Simulation summary

formula & symmetry & case & functional & remark & result & experimental value \\
\hline
Ti$_{4}$C$_{3}$N & Pm$\bar{3}$m, #221 & +1.5% uniaxial strain along [001] & PBE+D2 & - & volume 10 Å³/atom & - \\
TiO$_{2}$(B) & C2/m, #12 & - & DFT-PBE & without LO-TO splitting & top optical phonon 815 cm-1 & TiO2 (C2/m): highest zone-centre phonon 857 cm⁻¹ (nanostructure, Raman spectroscopy) \\
MgMn2O4 & I41/a & - & DFT-PBEsol & not the ground state & net moment 1.1 μB/atom & MgMn2O4 (phase not stated): saturation moment per atom 0.029 μB (4.2 K, approximate) \\
Al$_{2}$CoIr & P4/mmm, #123 & - & DFT-PBEsol & - & energy of formation -0.8 eV/atom & - \\
Ti$_{5}$B$_{2}$Si & I4/mcm, #140 & on the lattice of V5B2Si & DFT-r2SCAN & - & mean distance to the nearest neighbour 2.162 Å; mean distance from the Ti site to its first shell of neighbours 2.403 Å & - \\
alpha-Sn & Fd$\bar{3}$m, #227 & - & PW91 & - & volume 36 Å³/atom & volume 34.19 Å³/atom (diffraction) \\
Be$_{3}$CdSSe$_{3}$ & R3m, #160 & - & HSE06@PBE & - & calculated band gap 3.5 eV & - \\
CsYCdSe3 & Cmcm & +1% biaxial strain in the (010) plane & PET-OMAD-S (machine-learned potential) & - & energy relative to the unstrained cell 1.300 meV/atom; mean in-plane stress, positive in tension 0.671 GPa & - \\